Calculated properties

Mo2Si (I4/mcm, tetragonal), (111) surface; r²SCAN; E_vac − EF 4.28 eV
Magnéli phase Ti8O15; r2SCAN+U; shear modulus G 96 GPa; Young's modulus 248 GPa
orthorhombic Y2TiO5 (Pnma), gap: HSE06, wavelength: 589, thickness: 500; r2SCAN with independent particles and HSE06's gap; difference in optical absorption threshold between polarizations 0.29 eV; linear absorption coefficient at a wavelength of 589 nm 0.00 per μm; theoretical maximum solar cell efficiency for a film 500 nm thick 0.0 %; high-frequency dielectric constant ε∞ in the independent-particle approximation 3.86; constringence 38.2
BaAg2F4 (I4_1/a, tetragonal); r²SCAN; magnetic moment per atom 0.00 μ_B/atom
Co21Al2B6 (Fm-3m, cubic), zinc dissolved at low concentration; r²SCAN; dilute heat of solution of Zn -0.17 eV; heat of solution of zinc at its solubility limit -0.06 eV; volume change per Zn solute atom 0.9 Å³
AgNbO3 (C2/m, monoclinic); r2SCAN+rVV10; magnetic moment per atom 0.00 μ_B/atom
Na3MoO4 (Pmn2_1, orthorhombic); r2SCAN+U+rVV10; shear modulus G 18 GPa; Young's modulus 48 GPa
Bi4As2Se3 (P-3m1, trigonal), Bi-site Zr (ZrBi); a hydrogen-like model (on r2SCAN+rVV10's band mass) (remark: a hydrogen-like estimate); donor level below the CBM (HSE06) 0.00 eV; deepest defect level from the nearest band edge (HSE06) 0.00 eV
CuMn2O6 (P-31m, trigonal); r2SCAN+U+rVV10; shear modulus G 79 GPa; Young's modulus 206 GPa
Hf3ZrO (Cm, monoclinic), (201) surface; r²SCAN; surface formation energy 2.04 J m-2
Li2MgSi (P-43m, cubic); r2SCAN+rVV10 (remark: with most of the surface rearranged); elongation of the Wulff shape 1; ECS flatness 1; weighted surface energy of the Wulff shape 0.83 J m-2; formation energy ΔEf for a 5 nm crystallite -0.167 eV atom⁻¹
BaZnOTe (Cmcm, orthorhombic); r2SCAN+rVV10 (remark: no self-trapped carrier was found); EST(h⁺) 0.00 eV
Gd7TmGa8O24 (Cm, monoclinic); r²SCAN; bulk modulus K 198 GPa
La3GaO6 (Cmc2_1, orthorhombic); r2SCAN+rVV10; calculated smallest direct band-gap energy Eg,dir 4.49 eV
TiGaAl2 (I4/mmm, tetragonal), (112) surface; r²SCAN; surface formation energy 1.56 J m-2
ScZr3 (Pm-3m, cubic); r2SCAN+rVV10; shear modulus G 35 GPa; Young's modulus 92 GPa
DyPt2In (P6_3/mmc, hexagonal), (10-16) surface; GGA-PBEsol; E_vac − EF 3.67 eV
TaPd6Cd (P4/mmm, tetragonal); r²SCAN; average volume per atom 15.5 Å^3/atom
Zn2P2S6 (R-3, rhombohedral); r2SCAN+rVV10; calculated energy band gap 2.54 eV [experiment: Zn2P2S6 (C2/m): band gap = 3.3 eV (optical absorption)]
Ca3SiO4Cl2 (P2_1/c, monoclinic); r²SCAN; clamped-ion permittivity ε∞ computed with the r2SCAN functional 2.85
Ba2SrUO6 (R-3, rhombohedral); r²SCAN; clamped-ion permittivity ε∞ computed with the r2SCAN functional 3.90
ZnGaAlO4 (Imma, orthorhombic); r²SCAN; bulk modulus K 204 GPa
Y2CoGa8 (P4/mmm, tetragonal); r²SCAN; bulk modulus K 86 GPa
Ni15BeSi24 (P3m1, trigonal); r²SCAN; shear modulus G 75 GPa; Young's modulus 196 GPa